Computed values

SrGe₂P₂ (R3̄m, rhombohedral) by r2SCAN+rVV10 => ΔE_f -0.48 eV per atom
TaNbVGe2 (Pmc21) by MS0 (remark: doubtful: it includes the strain energy of another functional's geometry) => ΔE_f -0.39 eV per atom
SnGe₈C (R3m, rhombohedral) by PET-MAD-S 1.6 (machine-learned potential) => ΔE_f 0.32 eV per atom
La₄Cu₄AsP₃ (Imm2, orthorhombic) by r2SCAN => ΔE_f -1.12 eV per atom
beta′-molybdic oxide by r2SCAN+rVV10 (remark: doubtful: it includes the strain energy of another functional's geometry) => ΔE_f -2.10 eV per atom; vs measured: MoO3 (Pnma): formation enthalpy = -745.3 kJ/mol (298 K, Kubaschewski thermochemical tables)
La₅CoAu₂ (Pbam, orthorhombic) by OFR2 (remark: doubtful: it includes the strain energy of another functional's geometry) => ΔE_f -0.50 eV per atom
HfMoSi (P6̄2m, hexagonal) by BEEF-vdW => ΔE_f -0.63 eV per atom
As2S2Se (P21/c) by r2SCAN+D3(BJ) => ΔE_f -0.19 eV per atom
Mo₃Si₄Ge₂ (C2, monoclinic) by r2SCAN => ΔE_f -0.28 eV per atom
MgCu₆Zn₆ (P6/mmm, hexagonal) by PBEsol => ΔE_f -0.09 eV per atom
SrCuCrAs₂ (I4̄m2, tetragonal) by PBEsol => ΔE_f -0.49 eV per atom
Ti₃Ru₄Al (I4/mmm, tetragonal) by r2SCAN => ΔE_f -0.87 eV per atom
PbS2 (Pa-3) by PET-MAD-S 1.6 (machine-learned potential) => ΔE_f -0.41 eV per atom
BaFeNiP₂O₈ (R3, rhombohedral) by r2SCAN => ΔE_f -2.39 eV per atom
K₂AuI₂Br₃ (P1, triclinic) by vdW-DF-cx (remark: doubtful: it includes the strain energy of another functional's geometry) => ΔE_f -1.21 eV per atom
Hf₃Ti₄C₂N₅ (R3m, rhombohedral) by MS1 (remark: doubtful: it includes the strain energy of another functional's geometry) => ΔE_f -1.52 eV per atom